Q: What does PET-OMAD-S (machine-learned potential) give for SrLaAgSe3 (Cmcm, No. 63)?
A: The lowest optical phonon at the zone centre (negative if imaginary) is 31.43 cm⁻¹.

Q: What does PBEsol give for HfAuGa (F-43m, No. 216) (ε_biax = +3% in the (001) plane, all other strains zero)?
A: The calculated band gap is 0.38 eV.

Q: What does MACE-MPA-0 (machine-learned potential) give for Ni9CdIn2 (P-3m1, No. 164) (with the lattice vectors of Pt9CdIn2) (remark: without LO-TO splitting)?
A: The top optical phonon is 127 cm-1.

Task: estimate the PET-OMAD-S (machine-learned potential) result for TiTaV2Ge2 (P4mm, No. 99) (remark: without LO-TO splitting).
Answer: top optical phonon 319 cm-1

Task: estimate the SevenNet-0 (machine-learned potential) result for Nb2CuCS2 (P3m1, No. 156) (remark: without LO-TO splitting).
Answer: top optical phonon 439 cm-1

Q: What does rVV10 give for Ta3AlC2 MAX phase?
A: The calculated band gap is 0.00 eV.

Q: What does HSE06 give for AgSn (P2/m)?
A: The density of states within about 0.4 eV of the Fermi level is 0.306 states/eV per atom.

Q: What does HSE06 give for Al4AsSb3 (I-42m, No. 121) (with the lattice vectors of Ga4AsSb3)?
A: The calculated band gap is 1.65 eV.

Task: estimate the r²SCAN result for Cs2MgH4 (I4/mmm, No. 139) (biaxially strained by +2.4% in the (100) plane).
Answer: volume 20.2 Å³/atom
In the lab, unstrained Cs2MgH4 (Pnma) shows a volume of 23.59 Å³/atom (diffraction).

Q: What does PBEsol give for SrAg2S2 (I4/mmm, No. 139)?
A: The lowest optical phonon at the zone centre (negative if imaginary) is 33.60 cm⁻¹.

Task: estimate the LDA result for LaSi2NbO8 (I-4m2).
Answer: calculated smallest direct gap 2.370 eV

Task: estimate the r2SCAN+SOC result for In7Sn2 (P-31m) (+0.8% biaxial strain in the (11-20) plane).
Answer: energy relative to the unstrained cell 0.581 meV/atom and mean in-plane stress, positive in tension 0.557 GPa

Task: estimate the HSE06 result for Li2Nb2Se3S (P3m1, No. 156) (under uniaxial strain of +1.5% in the [11-20] direction).
Answer: volume 17.4 Å³/atom

Task: estimate the r²SCAN result for silver aluminum selenide (P-4m2, No. 115) (ε_biax = +1.5% in the (001) plane, all other strains zero).
Answer: energy relative to the unstrained cell 4.153 meV/atom and mean in-plane stress, positive in tension 1.798 GPa

Task: estimate the r²SCAN result for CsCuC2 (P42/mmc, No. 131).
Answer: static permittivity 6.8

Task: estimate the PBEsol result for Rb2GaScO4 (P2/m, No. 10).
Answer: energy of formation -2.17 eV/atom